crystal & space group & system & functional & remark & result & experiment \\
\hline
Na2PNO6 & Pm & - & AM05 & - & electron effective mass 1.04 m_e & - \\
SnGe2Si3N8 & Pm & - & DFT-PBE & doubtful: it includes the strain energy of another functional's geometry & formation energy -0.40 eV/atom & - \\
ordered TiSe$_{1.5}$S$_{1.5}$ & - & 2D sheet, same cell size and shape as Hf$_2$Se$_3$S$_3$ & r²SCANh & doubtful: the step to a band edge, which was taken from another method's bands, may not hold here & calculated band gap 1.14 eV & - \\
h-MgO & P6$_3$/mmc & under uniaxial strain of +1.5% in the [0001] direction & DFT-PBE & - & energy relative to the unstrained cell 1.414 meV/atom; uniaxial stress, positive in tension 2.765 GPa & - \\
carobbiite (KF) & - & - & HSE06@PBE & - & calculated smallest direct gap 8.412 eV & band gap = 10.8 eV \\
Al$_3$GaAs$_3$Sb & Cm & - & DFT (LDA) & - & electron effective mass 0.28 m_e & - \\
Cr$_3$Mo$_3$Ge$_2$ & R32 & - & DFT-PBEsol & - & density of states within about 0.2 eV of the Fermi level 0.684 states/eV per atom & - \\
HfWTa2Si4 & Pm & - & PET-OMat-S (machine-learned potential) & - & lowest optical phonon at the zone centre (negative if imaginary) 113.9 cm⁻¹ & - \\
α-NaH2N & Fddd & +4.5% uniaxial strain along [001], other dimensions held & HSE06@PBE & - & calculated band gap 3.25 eV & - \\
Zn$_6$WZr & P4/mmm & - & PET-OMat-S (machine-learned potential) & - & volume 15.5 Å³/atom & - \\
willemite-II Si$_3$N$_4$ & I$\bar{4}$3d & biaxially strained by +1.5% in the (111) plane & DFT-PBE & - & lattice constant a 6.543 Å; density 3.328 g/cm³; mean distance to the nearest neighbour 1.765 Å; shortest distance from N to its first shell of neighbours 1.763 Å; longest distance from N to its first shell of neighbours 1.778 Å; strain normal to the (111) plane -0.604 % & unstrained Si3N4 (hexagonal): density = 3.2 g/cm³ (293 K) \\
ZrTiCrN$_3$ & Imm2 & (001) plane strained biaxially by +1%, remaining dimensions unchanged & DFT-PBE & - & magnetic moment 0.37 μB/atom & - \\